First-principles data

Re<sub>4</sub>Se<sub>5</sub>Te<sub>3</sub> in P3m1 was studied in LDA (remark: doubtful: it includes the strain energy of another functional's geometry), where its formation energy per atom equals 0.03 eV per atom.

Within MACE-MPA-0 (machine-learned potential), Ag<sub>7</sub>CuNi<sub>4</sub>Sn<sub>4</sub> in Pm (-1% biaxial strain in the (010) plane) is found to have an elastic strain energy of 0.990 meV atom⁻¹ and an average in-plane stress (σ<sub>xx</sub> + σ<sub>yy</sub>)/2 (tensile > 0) of -0.968 GPa.

Within PBEsol, FeCoNi<sub>2</sub>B<sub>2</sub> in Fmm2 (-1.2% uniaxial strain along [010]) (remark: doubtful) is found to have a net magnetization of 0.41 μB/atom.

Ta3VTe8 in P3m1 was studied in revTPSS, where its net magnetization equals 0.06 μB/atom.

Within PBEsol, YSc<sub>2</sub>AlN<sub>4</sub> in C2 is found to have a minimum distance from Sc to its nearest neighbors of 2.132 Å and a longest Sc bond length in the first coordination shell of 2.325 Å.

RuPBr in P-6m2 (at 1 GPa) was studied in HSE03, where its net magnetization equals 0.57 μB/atom.

BaAl<sub>2</sub>SnO<sub>6</sub> in P4/mmm was studied in PW91, where its volume per atom equals 11.2 A^3/atom.

zincblende copper(II) oxide was studied in PBE (remark: without LO-TO splitting), where its top zone-centre optical mode equals 319 1/cm. Experiment gives CuO (monoclinic tenorite, C2/c) a highest zone-centre phonon of 633.5 cm⁻¹ (powder, in situ Raman).

Cd<sub>2</sub>HgF<sub>6</sub> in P-3m1 was studied in r2SCAN, where its lattice constant a equals 3.857 Å, its unit-cell edge length c equals 9.464 Å, its D<sub>calc</sub> equals 7.348 g/cc, its average distance from each atom to its closest neighbor equals 2.338 Å, its minimum distance from Cd to its nearest neighbors equals 2.321 Å and its longest Cd bond length in the first coordination shell equals 2.354 Å.

Within PBEsol, MgPbO<sub>2</sub> in Amm2 (-1.5% biaxial strain in the (010) plane) is found to have a hole effective mass (harmonic mean over directions) of 0.650 m0, an elastic strain energy of 4.868 meV atom⁻¹ and an average in-plane stress (σ<sub>xx</sub> + σ<sub>yy</sub>)/2 (tensile > 0) of -3.451 GPa.

Within WC, Cd<sub>4</sub>S<sub>3</sub>Se in P-43m is found to have a calculated direct gap E<sub>g</sub>,dir of 0.703 eV.

Ca5ZnO6 in Amm2 was studied in MACE-MPA-0 (machine-learned potential), where its volume per atom equals 15.9 A^3/atom.

Na4MnN2S in P4/mmm was studied in PBEsol, where its volume per atom equals 15.1 A^3/atom.

Within PBEsol, praseodymium mononitride in Fm-3m (-0.5% biaxial strain in the (001) plane) is found to have a net magnetization of 0.91 μB/atom.

Within PBE, RuPt<sub>3</sub>Ni<sub>4</sub>Si<sub>8</sub> in Pm is found to have a formation energy per atom of -0.56 eV per atom.

BaAg4La in F-43m was studied in PBE (remark: doubtful: it includes the strain energy of another functional's geometry), where its formation energy per atom equals -0.12 eV per atom.

Hf<sub>4</sub>Ru<sub>2</sub>BN in P-3m1 was studied in PBE, where its formation energy per atom equals -0.65 eV per atom.

Within PBE, Nb<sub>2</sub>CN in Imm2 (+1.5% biaxial strain in the (010) plane) is found to have a volume per atom of 11.5 A^3/atom.

scandium aluminate in R32 was studied in PBE (remark: doubtful), where its hole effective mass (harmonic mean over directions) equals 1.753 m0.

face-centered cubic gold was studied in LDA, where its stiffness matrix element C44 equals 37.64 GPa, its polycrystalline Poisson's ratio ν (Hill average) equals 0.438, its longitudinal wave velocity of the polycrystalline aggregate equals 3.413 km/s, its shear sound speed (polycrystalline) equals 1.133 km/s and its Debye temperature from elastic wave velocities equals 150.3 K. In experiments on Au (Fm-3m), the C44 is 42 GPa (fcc), the Poisson's ratio is 0.42 (fcc), the longitudinal speed of sound is 3.24 km/s (approximate), the transverse speed of sound is 1.2 km/s (approximate) and the Debye temperature is 165 K (low-temperature value).

ScPd<sub>3</sub> in Pm-3m (on the lattice of ScAl3) was studied in PET-OMat-S (machine-learned potential), where its Voigt–Reuss–Hill shear modulus equals 38.78 GPa, its E<sub>VRH</sub> equals 102.5 GPa, its stiffness matrix element C11 equals 126.7 GPa, its stiffness matrix element C12 equals 80.66 GPa, its stiffness matrix element C44 equals 55.00 GPa and its polycrystalline Poisson's ratio ν (Hill average) equals 0.322.

Ge<sub>2</sub>ZrTiO<sub>6</sub> in P4/mmm was studied in LDA, where its volume per atom equals 12.3 A^3/atom.

alpha-manganese(II) sulfide was studied in PBE (remark: not the ground state; doubtful), where its D(E) averaged from about 0.2 eV below to about 0.2 eV above E<sub>F</sub> equals 0.460 states/eV per atom, its near-E<sub>F</sub> spin polarization equals 9.01 %, its polycrystalline Poisson's ratio ν (Hill average) equals 0.218 and its longitudinal wave velocity of the polycrystalline aggregate equals 5.086 km/s.

Sn2SSe3 in P3m1 was studied in MACE-MPA-0+D3(BJ) (machine-learned potential), where its Voigt–Reuss–Hill shear modulus equals 17.77 GPa, its E<sub>VRH</sub> equals 44.67 GPa, its stiffness matrix element C11 equals 98.27 GPa, its stiffness matrix element C12 equals 33.33 GPa, its stiffness matrix element C13 equals 8.56 GPa and its stiffness matrix element C33 equals 31.21 GPa.